DFT results

Sr2CoSbO6 (I4/m) | PET-OMat-S (machine-learned potential) (remark: not the ground state) | volume 12.7 Å³ per atom
Ca2N (R-3m) | HSE06+D3(BJ) | volume 22.6 Å³ per atom [lab value: volume 24.02 Å³/atom (298 K, diffraction)]
ZnAuAg3 (Cm), Cm site ordering, fraction of unlike pairs = 100% | GGA-PBEsol | volume 16.2 Å³ per atom
SiP (Pnnm), P = 8 GPa | HSEsol | volume 15.9 Å³ per atom [lab value: SiP (Cmc21) at ambient pressure: volume 20.64 Å³/atom (293 K, diffraction)]
Ta6Al7 (R-3m) | EAM (force field) | volume 17.5 Å³ per atom
Co2Pt2Ni (Imm2), -1.5% biaxial strain in the (001) plane | GGA-PBEsol | volume 12.3 Å³ per atom
TaCu2 (Fd-3m), +0.8% isotropic strain within the (110) plane | GGA-PBEsol | volume 13.4 Å³ per atom
Mg3In2Pb3 (Immm) | GGA-PBEsol | volume 25.4 Å³ per atom
SrBi2S4 (R3m) | r2SCAN+D3(BJ) | volume 26.0 Å³ per atom
Sn3S2SeTe3 (R3) | BEEF-vdW | volume 30.9 Å³ per atom
Ni2Ag2In5Bi (P3m1) | r2SCAN meta-GGA | volume 21.2 Å³ per atom
La2Ni3 (Cmce) | r2SCAN meta-GGA | volume 18.9 Å³ per atom [lab value: volume 19.68 Å³/atom (diffraction)]